YScAlN3 (yttrium scandium aluminum nitride) (space group Pmmm)
functional: DFT (LDA)
remark: doubtful: it includes the strain energy of another functional's geometry
E_form: -1.83 eV per atom

TiSi (titanium silicide) (space group Fm-3m)
functional: SevenNet-0 (machine-learned potential)
E_form: -0.48 eV per atom
measured: TiSi (orthorhombic, Pnma): formation enthalpy = -39.2 kcal/mol

Al3NPSb (space group Cm)
functional: PET-OMAD-S (machine-learned potential)
E_form: -0.50 eV per atom

SnSi6C7 (space group R3m)
functional: DFT-PBEsol
E_form: -0.04 eV per atom

AgTlI2 (space group I4/mcm)
functional: WC
E_form: -0.53 eV per atom

TiS2 (titanium sulfide) (space group P-3m1), 2D sheet, 1-layer slab
functional: vdW-DF2
remark: doubtful: it includes the strain energy of another functional's geometry
E_form: -1.42 eV per atom

CdHgZn2S4 (cadmium mercury zinc sulfide) (space group P3m1)
functional: DFT-PBE
E_form: -0.56 eV per atom

TaNb2V3N6 (space group P-6)
functional: DFT-PBEsol
E_form: -1.28 eV per atom

chalcopyrite-type Sb2SnZn
functional: PBE+D3
remark: doubtful: it includes the strain energy of another functional's geometry
E_form: 0.05 eV per atom

CuGaI4 (space group C2/m), sheet, 1 layer
functional: PET-OMat-S+D3(BJ) (machine-learned potential)
E_form: -0.45 eV per atom

Ca-Au compound Ca3Au (space group Pnma)
functional: DFT-PBEsol
E_form: -0.47 eV per atom

B2MoP2Ta2W3 (space group Pm)
functional: PET-OMAD-S (machine-learned potential)
remark: doubtful: it relaxed to a cell whose proportions differ from the given one's by over 8%
E_form: -0.43 eV per atom

theta-Al2O3 (space group C2/m)
functional: revPBE
remark: doubtful: it includes the strain energy of another functional's geometry
E_form: -2.75 eV per atom
measured: Al2O3 (corundum (α), R-3c): formation enthalpy = -399.09 kcal/mol, or -3.4612 eV/atom (298 K)

SnGeSeTe (space group R3m)
functional: PET-MAD-S 1.6 (machine-learned potential)
remark: doubtful: it relaxed to a cell whose proportions differ from the given one's by over 8%
E_form: -0.22 eV per atom

zinc-blende GaAs (space group F-43m)
functional: DFT-PBE
E_form: -0.35 eV per atom
measured: formation enthalpy = -71 kJ/mol (298 K, thermochemical tables)

HfWO5 (space group Pmc21)
functional: DFT-PBEsol
E_form: -2.49 eV per atom

Ta2WMo2 (space group Cm)
functional: PET-OMat-S (machine-learned potential)
E_form: -0.09 eV per atom

Sr-La-Sn compound SrLaSn8 (space group Amm2)
functional: DFT (r2SCAN)
remark: doubtful: it includes the strain energy of another functional's geometry
E_form: -0.35 eV per atom

GaSbSe2Te (space group Cm)
functional: PBE+D3(BJ)
E_form: -0.25 eV per atom

InGa6As2Sb5 (space group R3m)
functional: PET-MAD-S 1.6 (machine-learned potential)
E_form: -0.25 eV per atom

ReS3TeW (space group P21/m)
functional: rVV10
E_form: -0.44 eV per atom

Br2ClCsGe (space group Cm)
functional: PET-OMat-S (machine-learned potential)
E_form: -1.35 eV per atom

CaC2 (space group Cmcm)
functional: DFT (LDA)
E_form: -0.05 eV per atom
measured: CaC2 (I4/mmm): formation enthalpy = -62.7 kJ/mol (298 K)

Cr-Fe compound CrFe2 (space group Fmmm)
functional: PET-OMat-S (machine-learned potential)
remark: not the ground state
E_form: 0.05 eV per atom

MgSiP2 (space group Pna21)
functional: DFT-PBE
remark: doubtful: it includes the strain energy of another functional's geometry
E_form: -0.44 eV per atom

Ru-Ir-Ni-Al compound RuIr2NiAl4 (space group Pmmm)
functional: DFT-PBE
E_form: -0.84 eV per atom

HfIrO8VW (space group Pmmm)
functional: DFT-PBEsol
E_form: -2.15 eV per atom

ScLuO3 (scandium lutetium oxide) (space group C2/m)
functional: PW91
remark: doubtful: it includes the strain energy of another functional's geometry
E_form: -3.62 eV per atom

Al5AsInP5 (space group R3)
functional: DFT-PBE
E_form: -0.53 eV per atom

GaAl3O6 (gallium aluminum oxide) (space group R3)
functional: SevenNet-l3i5 (machine-learned potential)
E_form: -2.71 eV per atom

YCl (yttrium chloride) (space group R-3m)
functional: r2SCAN+D3(BJ)
E_form: -1.74 eV per atom

Hg4SSe3Te4Zn4 (space group Pm)
functional: PET-MAD-S 1.6 (machine-learned potential)
E_form: -0.44 eV per atom